monoclinic ordered Al₀.₂₅In₀.₇₅N (Cm) was studied in PBEsol, where its polycrystalline P-wave velocity equals 6.101 km s⁻¹, its transverse wave speed c_T in a polycrystalline solid equals 3.198 km s⁻¹ and its Θ_D (elastic) equals 440.6 K.
Within PBEsol, PtCu3 (Pm-3m) (-1.2% uniaxial strain along [001]) is found to have a product of resistivity and electron mean free path in the ab plane of 8.705 10⁻¹⁶ Ω m², a ρλ along the c-axis of 8.276 10⁻¹⁶ Ω m², an E(ε) − E(0) of 0.492 meV/atom and a σ (uniaxial, tension positive) of -1.070 GPa.
Within revPBE, tetragonal OsO₂ (osmium dioxide) (P4₂/mnm) (+2% (001) biaxial strain) is found to have a DOS near E_F (about ±0.2 eV) of 0.573 states/eV per atom.
Mo (molybdenum) was studied in WC, where its DOS near E_F (about ±0.4 eV) equals 0.649 states/eV per atom.
Within r²SCAN, AgAl (I41/amd) is found to have a volume of 16.5 A^3/atom. Experimentally, AgAl (R-3m) has a volume of 17.18 Å³/atom (diffraction).
Within r²SCAN, tetragonal NiCuAl₂ (P4/mmm) is found to have an incompressibility of 156 GPa.
Within PBEsol, fcc La (Fm-3m) is found to have a DOS near E_F (about ±0.2 eV) of 1.766 states/eV per atom, an average band velocity magnitude at E_F of 4.536 10⁵ m/s, a VRH shear modulus G of 17.42 GPa, a Hill Young's modulus E_H of 42.88 GPa, a single-crystal elastic constant C11 of 42.62 GPa and a single-crystal elastic constant C12 of 18.53 GPa. In experiments on it, the C11 is 34.5 GPa (fcc, single crystal, 298 K, metastable fcc phase) and the C12 is 20.4 GPa (fcc, single crystal, 298 K, metastable fcc phase). In experiments on La (P63/mmc), the shear modulus is 15 GPa (298 K). In experiments on La (α, hexagonal, P63/mmc), the Young's modulus is 38.5 GPa.
Within PBEsol, Ni3Si (Pm-3m) (+1.6% uniaxial strain along [111]) is found to have an average band velocity magnitude at E_F of 1.658 10⁵ m/s, a direction-averaged Drude plasma frequency of 1.816 eV, a ħω_p,ab of 1.828 eV, a ħω_p,c of 1.793 eV, an orientationally averaged ρλ figure of merit of 24.75 10⁻¹⁶ Ω m² and a product of resistivity and electron mean free path in the ab plane of 24.25 10⁻¹⁶ Ω m².